Simulation summary

compound & space group & case & experiment & theory & remark & computed smallest direct gap [eV] \\
\hline
CsSnH & Ama2 & +0.75% [010]/[100] shear strain & - & LDA & - & 0.832 \\
Ga$_{2}$AlNP$_{2}$ & Imm2 & biaxially strained by -3% in the (001) plane, cell otherwise fixed & - & LDA & - & 0.212 \\
Ti2Si3C5 & R3m & - & - & HSE06 & - & 2.226 \\
NaCdP & F$\bar{4}$3m & lattice fixed to that of NaCdAs & - & HSE06 & - & 0.563 \\
FrBiBr$_{6}$ & R$\bar{3}$ & biaxially strained by +2.25% in the (11$\bar{2}$0) plane, cell otherwise fixed & - & PBE0-1/3+SOC & - & 2.602 \\
Rb$_{2}$LiIrCl$_{6}$ & I4/m & - & - & HSE06 & doubtful & 2.999 \\
MgCu2GeTe4 & I-42m & on the lattice of MgCu2SiTe4 & - & PBEsol & doubtful: the gap is so narrow that the bands may be crossed or inverted & 0.147 \\
MgBe$_{7}$S$_{5}$Se$_{3}$ & P3m1 & - & - & r2SCAN0+SOC & - & 5.427 \\
In$_{3}$GaP$_{4}$ & P3m1 & - & In0.75Ga0.25P (P63mc): band gap = 1.6 eV (nanostructure, 10 K, photoluminescence assigned to band-to-band emission) & B1WC & - & 1.311 \\
CsRb$_{3}$K$_{2}$As$_{2}$ & P3m1 & uniaxial strain ε = +1% along [0001] & - & LAK & - & 0.519 \\
LaAlH$_{6}$ & Fm$\bar{3}$m & - & - & DD-RSH-CAM & - & 4.993 \\
rubidium chloride (RbCl) & R3m & - & RbCl (rocksalt, Fm-3m): band gap = 8.2 eV (80 K, direct, Γ15(3/2)-Γ1 interband threshold, optical absorption) & DD-RSH-CAM & - & 8.509 \\